Simulation summary

formula; space group; system; method; remark; result; observed
ScPd3; P63/mmc; -; r²SCAN; -; calculated bandgap energy 0.0 eV; -
Hf on nitride planes Al·Ga·Al·Al·Ga·Al·Al·Ga·Al·Al on GaN at −1% strain, In in channel plane 2; -; -; PBEsol; planes in order from the GaN; "sheet carrier density 15.6 10¹²/cm²; averaged barrier height φ_avg 1.12 eV; smallest buckling of any nitride plane 0.58 Å; depth of the 2DEG 3.35 Å; subband level spacing ΔE_sub 0.954 eV"; -
elpasolite Cs2LiYCl6; Fm-3m; -; r2SCAN+rVV10; -; net magnetization 0.0 μ_B/atom; -
Sr3GaAlAs4; C2; -; HSE06; -; calculated minimum direct energy gap 1.65 eV; -
Os2Pt2Ag; P-3m1; face: (0 0 1); a learned potential, on slabs that it relaxed and DFT didn't; -; "area-weighted surface energy of the Wulff shape (MLIP-relaxed slabs, no DFT relaxation) 2.32 J/m^2; relative area of the predominant {hkl} family on the equilibrium crystal shape (ECS), from MLIP-optimized slabs without DFT reoptimization 36 %; Wulff shape flatness (MLIP-relaxed slabs, no DFT relaxation) 1.52; Wulff shape elongation (MLIP-relaxed slabs, no DFT relaxation) 1; Wulff shape sphericity (MLIP-relaxed slabs, no DFT relaxation) 0.89; {001} contribution to the surface area of the equilibrium crystal shape (ECS), from slabs optimized with an ML potential rather than DFT 36 %"; -
AgBiSbTe4; R3m; -; r2SCAN+D4; -; "mass density 7.36 g/cm3; D(E_F) 0.53 per eV per atom"; -
Ta2O5; I41/amd; ion: Li, by: interstitial, directions: 3; r2SCAN (on a learned potential's structures, which DFT didn't relax again where its forces were small, with any size correction from that potential's own relaxations); -; activation barrier for interstitial lithium migration in three dimensions 0.94 eV; -
carbon-substituted h-BN (B sites (-1,0), (1,1) and N sites (-1,-1), (0,0)); -; -; HSE06; -; "0–0 transition energy 3.435 eV; Huang-Rhys (HR) factor S 1.70; Stark dipole moment 8.69 D; energy of the triplet above the ground state 2.80 eV"; -
VON; P4/nmm; -; HSE06; -; calculated bandgap energy 0.8 eV; -
CsPd3Te2(0001) slab; P-3m1; -; r2SCAN+rVV10; -; γ_surf 0.5 J/m^2; -
CsNaPd4P4; P4/mmm; -; r²SCAN; -; calculated bandgap energy 0.0 eV; -
ZrGeTe; I4/mmm; -; r2SCAN+rVV10; -; volume 22 Å^3/atom; ZrGeTe (P4/nmm): volume 21.42 Å³/atom (diffraction)
ZnIn2Ga2O7; P63/mmc; -; r²SCAN; -; volume 12 Å^3/atom; -
LiAsTeO6; P312; -; HSE06; -; calculated minimum direct energy gap 4.95 eV; -
LaPt3B; P4mm; -; r²SCAN; -; "mass density 14.55 g/cm3; E_hull (compound itself excluded from the hull) -46 meV atom⁻¹; crystal binding energy relative to isolated atoms 6.41 eV atom⁻¹; D(E_F) 0.11 per eV per atom"; -
In2Ge3Te3O18; P321; -; r²SCAN; -; net magnetization 0.0 μ_B/atom; -
Ce3Ni4Si4; I4/mmm; -; r²SCAN; -; "mass density 6.77 g/cm3; E_hull (compound itself excluded from the hull) 30 meV atom⁻¹; crystal binding energy relative to isolated atoms 5.22 eV atom⁻¹; D(E_F) 1.10 per eV per atom"; -
HfGeAs; P4/nmm; -; r²SCAN; -; "mass density 9.78 g/cm3; E_hull (compound itself excluded from the hull) 54 meV atom⁻¹; crystal binding energy relative to isolated atoms 5.08 eV atom⁻¹; D(E_F) 0.31 per eV per atom"; -
CsSnI3; Cmcm; -; r2SCAN+rVV10; -; "mass density 4.81 g/cm3; E_hull (compound itself excluded from the hull) 15 meV atom⁻¹; crystal binding energy relative to isolated atoms 2.78 eV atom⁻¹"; -
NaCl-type YSe; -; -; r2SCAN+rVV10; -; "mass density 5.90 g/cm3; E_hull (compound itself excluded from the hull) -37 meV atom⁻¹; crystal binding energy relative to isolated atoms 5.56 eV atom⁻¹; D(E_F) 0.49 per eV per atom"; -
Cs2Mg2Mo3O12; P213; -; r²SCAN; -; net magnetization 0.0 μ_B/atom; -
BaTh2N3; P-3m1; (01-12) surface; r²SCAN; -; work function 2.2 eV; -
PbCuI3; P3m1; -; r2SCAN+rVV10; -; "mass density 6.11 g/cm3; E_hull (compound itself excluded from the hull) 51 meV atom⁻¹; crystal binding energy relative to isolated atoms 2.78 eV atom⁻¹"; -
6R-PbI2; R-3m; interstitial H; r2SCAN+rVV10, against HSE06's band edges; -; "min(E_T − E_V, E_C − E_T) for the deepest defect level 1.43 eV; donor energy level below the bottom of the conduction band 1.52 eV; acceptor level of interstitial hydrogen above the valence-band maximum 1.43 eV"; -